DFT results

Compound; Space group; System; Functional; Remark; Result; measured
Sb2S2Se; R-3m, rhombohedral; under an applied pressure of 3 GPa; LDA; -; atomic volume 22.4 Å^3/atom; -
Cu3SbS4; P-43m; -; revTPSS; -; atomic volume 19.5 Å^3/atom; Cu3SbS4 (I-42m): volume = 19.49 Å³/atom (diffraction)
HfNb3Mo2N6; P3m1, trigonal; -; LDA; -; density of states N(E) averaged over approximately EF ± 0.4 eV 0.395 states/eV per atom; -
In2GaAsBi2; Cm; -; HSE; -; calculated E_gap 0.00 eV; -
VTaSi; P4/nmm, tetragonal; -; GGA-PBEsol; -; formation energy per atom -0.22 eV per atom; -
RbLi2VO4; I-42m, tetragonal; -; BLYP; -; "mean electronic dielectric constant ε∞ 3.139; long-wavelength index of refraction (isotropic average) 1.772; signed birefringence (nε − nω) 0.042"; -
Ba4SrAu2O8; I4/mmm; -; HSE; -; calculated E_gap 2.80 eV; -
Nb6MoW3; Amm2, orthorhombic; -; PET-OMAD-S (machine-learned potential); -; atomic volume 16.7 Å^3/atom; -
TiNi; Pnma, orthorhombic; -; GGA-PBEsol; -; atomic volume 13.1 Å^3/atom; TiNi (P21/m): volume = 13.64 Å³/atom (diffraction)
W2Ti2CuAl3; P4mm; -; HSE; -; formation energy per atom 0.01 eV per atom; -
Sn4Si3C; P3m1, trigonal; under biaxial strain of +2.25% in the (0001) plane; GFN1-xTB (tight binding); -; "strain energy 5.929 meV atom⁻¹; average in-plane stress (tensile positive) 1.918 GPa"; -
ZrCdCu; P-6m2; -; r²SCAN; -; electron-phonon resistivity at 300 K 50.0 micro-ohm cm; -
A15 Mo3Al; Pm-3n, cubic; -; MACE-MPA-0 (machine-learned potential); -; formation energy per atom -0.24 eV per atom; -
ZnCdO4; P21/c, monoclinic; -; GGA-PBEsol; -; K0 137 GPa; -
Mn2Fe3; C2/m; -; PBEsol+SOC; -; magnetic moment 1.53 μ_B/atom; -
Ta2WNb2C5; P3m1, trigonal; -; rSCAN; doubtful: it includes the strain energy of another functional's geometry; formation energy per atom -0.28 eV per atom; -